When niobium(IV) carbide (P6_3/mmc) is calculated with GGA-PBE, the bulk modulus is 296 GPa. In experiments on NbC (NaCl type, Fm-3m), the bulk modulus is 311 GPa. When NaBiSeTe (R3m) is calculated with PET-MAD-S 1.6 (machine-learned potential), the bulk modulus is 32 GPa. When InGaSe2 (P4/mmm) is calculated with GGA-PBEsol, the bulk modulus is 63 GPa. We ran SevenNet-l3i5 (machine-learned potential) on Ti4PtSi3 (Pm) and found that its bulk modulus is 151 GPa. When R8 Si (R-3) is calculated with r2SCAN+rVV10, the bulk modulus is 89 GPa. In the lab, it shows a bulk modulus of 108 GPa (Si-XII (r8), pressure derivative fixed at 5, compression). We ran PET-OMat-S (machine-learned potential) on Al3AsP2 (P3m1) and found that its bulk modulus is 77 GPa. When Ti3InO6 (R3) is calculated with SevenNet-l3i5 (machine-learned potential), the bulk modulus is 117 GPa. When cobalt metal (Fm-3m) is calculated with GGA-PBE, the bulk modulus is 205 GPa. As measured, it has a bulk modulus of 182 GPa (300 K). We ran LAK on zinc-blende GaN (F-43m) and found that its bulk modulus is 171 GPa. As measured, GaN (hexagonal) has a bulk modulus of 210 GPa (derived from measured elastic constants, Brillouin scattering). We ran SevenNet-0 (machine-learned potential) on Ni4Zn3Si3 (Pm) and found that its bulk modulus is 137 GPa. When indium(II) sulfide (C2/m) is calculated with PBE+D3(BJ), the bulk modulus is 38 GPa. When In2Ga3AlSb6 (P3m1) is calculated with GGA-PBEsol, the bulk modulus is 48 GPa. We ran PBE+D3(BJ) on indium(II) telluride (R3m) and found that its bulk modulus is 24 GPa. In the lab, InTe (I4/mcm) shows a bulk modulus of 28.7 GPa (high-pressure diffraction). We ran GFN1-xTB (tight binding) on Sn2Si3Ge5 (R3m) and found that its bulk modulus is 68 GPa. We ran PET-OMat-S (machine-learned potential) on In3Sn (I4/mmm) and found that its bulk modulus is 38 GPa. When TaNbN2 (Imm2) is calculated with GGA-PBEsol, the bulk modulus is 351 GPa. When YSc4InN6 (Cm) is calculated with r²SCAN, the bulk modulus is 197 GPa. We ran SevenNet-l3i5 (machine-learned potential) on ZrNbSe2Te2 (P2/m) and found that its bulk modulus is 12 GPa. When tin monophosphide (P-3m1) is calculated with GGA-PBEsol, the bulk modulus is 49 GPa. When FeRhNi2 (P3m1) is calculated with MACE-MPA-0 (machine-learned potential), the bulk modulus is 183 GPa. We ran GGA-PBEsol on Mo (Im-3m) and found that its bulk modulus is 281 GPa. As measured, it has a bulk modulus of 273 GPa (bcc). We ran SevenNet-l3i5+D3(BJ) (machine-learned potential) on ZrGeSi2O8 (C2) and found that its bulk modulus is 10 GPa. When tetragonal hafnium dioxide is calculated with AM05, the bulk modulus is 206 GPa. In the lab, HfO2 (PbCl2 type, Pnma) shows a bulk modulus of 340 GPa. When Sc2Ru3Cu3C2 (Pmmm) is calculated with PET-MAD-S 1.6 (machine-learned potential), the bulk modulus is 173 GPa.